| formula | symmetry | case | method | remark | result | expt. |
|---|---|---|---|---|---|---|
| ordered Mo₃Sn₀.₅Si₀.₅ | P4/mmm | - | MS0 | - | enthalpy of formation 0.13 eV atom⁻¹ | - |
| AlV₂C MAX phase | - | - | SCAN | doubtful: it includes the strain energy of another functional's geometry | enthalpy of formation -0.59 eV atom⁻¹ | formation enthalpy = -188 kJ/mol (give or take 0.037, at 298 K, from a reaction's equilibrium temperature) |
| ScInBrI₃ | P1 | - | r2SCAN+rVV10 | - | computed band gap 1.94 eV | - |
| Ni₂Mn | C2/m | +1.5% uniaxial strain along [010] | PBEsol+DMFT | - | maximum dynamically screened moment of a d shell in the paramagnetic state 3.310 μ_B; instantaneous d-shell moment (maximum over sites) 3.524 μ_B | - |
| VTaCoSi2 | I-4m2 | - | PBEsol+DMFT | - | maximum dynamically screened moment of a d shell in the paramagnetic state 1.414 μ_B; instantaneous d-shell moment (maximum over sites) 2.362 μ_B; ratio of the quasiparticle effective mass to the band mass 1.928 | - |
| B₅P₂AsSb₂ | R3m | R3m order with 12% unlike pairs | HSE | - | total energy minus that of the R3m configuration in which 25% of pairs are unlike 0.296 meV per atom | - |
| AgTeS₂ | Pmn2₁ | at 4 GPa | r²SCAN | - | lattice parameter a 3.479 angstrom; cell length b 7.386 angstrom; lattice parameter c 6.938 angstrom; density 5.581 g/cm^3; nearest-neighbor distance averaged over all atoms 2.359 angstrom; minimum distance from Te to its nearest neighbors 2.317 angstrom | - |
| Li₂RbAsCl₆ | R3̄ | - | r²SCAN | - | effective mass of electrons 1.28 m0 | - |
| SiCl3 | R-3 | - | rev-vdW-DF2 | doubtful | effective mass of electrons 1.48 m0 | - |
| Sn2PtS3Se3 | P3m1 | - | LDA | - | computed band gap 0.22 eV | - |
| CuPtAl₃ | R3m | at 2.5 GPa | r²SCAN | - | DOS within ~0.2 eV of EF 0.319 states/eV per atom | - |
| ordered Hg₀.₅Zn₀.₅Se₀.₂₅Te₀.₇₅ | P3m1 | - | SevenNet-0+D3(BJ) (machine-learned potential) | - | lowest optical-branch frequency at the BZ center (negative for an imaginary mode) 17.66 cm⁻¹ | - |
| PtIrGe₂Si₂ | R3̄m | - | LDA | doubtful: it includes the strain energy of another functional's geometry | enthalpy of formation -0.41 eV atom⁻¹ | - |
| GaFe₆Ge | P6̄m2 | -1% biaxial strain in the (0001) plane | WC | - | computed band gap 0.00 eV | - |
| In3PSb2 | P4/mmm | - | r²SCAN | - | DOS within ~0.2 eV of EF 0.494 states/eV per atom | - |
| Sr₃TeS₆ | C2/m | - | rSCAN | doubtful: the gap is so narrow that the bands may be inverted | hole effective mass (harmonic mean over directions) 1.530 m0 | - |
| Zn2ScPN4 | I-4 | - | MACE-MPA-0 (machine-learned potential) | - | elastic constant C44 84.15 GPa; ν_VRH 0.305; speed of sound (longitudinal, polycrystalline) 7.152 km s⁻¹; transverse sound velocity vt of the polycrystalline aggregate 3.788 km s⁻¹; Debye temperature derived from elastic moduli 557.4 K | - |
| Ag₂PdSe | Cmcm | -2.25% biaxial strain in the (001) plane | SCAN | - | DOS within ~0.2 eV of EF 0.122 states/eV per atom | - |
| C₁₄H₁₂N₂Se₄ | P1̄ | - | r2SCAN+D4 | - | average volume per atom 10.9 A^3/atom | - |
| Ni₃Ti | Pmmn | - | r²SCAN | - | optical reflectance for 589 nm light 58.11 %; refractive index at 589 nm 4.297; optical extinction coefficient at a wavelength of 589 nm 3.603; refractive index at 193 nm 0.817; optical extinction coefficient at a wavelength of 193 nm 1.995 | - |
| Ni₆Co₂FeMn₃ | Pmm2 | - | GGA-PBEsol | - | DOS within ~0.4 eV of EF 1.233 states/eV per atom; spin polarisation near the Fermi level 16.05 %; maximum site-projected spin moment 2.737 μ_B | - |
| SnSc₄PTe₂ | P2/m | - | GGA-PBEsol | - | average volume per atom 22.9 A^3/atom | - |
| SnCoMg₂ | P6₃/mmc | +1% biaxial strain in the (0001) plane, other dimensions held | LDA | - | DOS within ~0.2 eV of EF 0.600 states/eV per atom | - |
| HgCd₂BeMg₂Te₆ | Pm | - | LDA | doubtful: it includes the strain energy of another functional's geometry | enthalpy of formation -0.44 eV atom⁻¹ | - |
| Ta₈N | P4₂/mnm | - | optB88-vdW | - | DOS within ~0.4 eV of EF 0.805 states/eV per atom | - |
| Sn₂CuBa | Cmcm | - | HSE | - | DOS within ~0.2 eV of EF 0.373 states/eV per atom | - |
| TiV4W | F-43m | - | GGA-PBEsol | without LO-TO splitting | highest-frequency Γ mode without LO–TO splitting 401 cm⁻¹ | - |
| AlCr₂TiC₂ | P6₃/mmc | +1% uniaxial strain along [0001] | GGA-PBEsol | - | computed band gap 0.00 eV | - |
| Mo₂SnSe₄Te₂ | Cm | - | HISS | - | DOS within ~0.2 eV of EF 0.217 states/eV per atom | - |
| In₃Se | I4/mmm | - | r²SCAN | - | density 6.633 g/cm^3; nearest-neighbor distance averaged over all atoms 3.208 angstrom; lattice parameter a 4.536 angstrom; lattice parameter c 20.61 angstrom; shortest distance between indium and a neighbouring atom 3.207 angstrom | - |
| NiHf₆As₂ | P6̄2m | - | SevenNet-l3i5 (machine-learned potential) | - | enthalpy of formation -0.68 eV atom⁻¹ | - |
| AmOBr | - | sheet, +1.5% biaxial strain in its plane | LDA+U+SOC | - | conduction band minimum below the vacuum level 4.40 eV | - |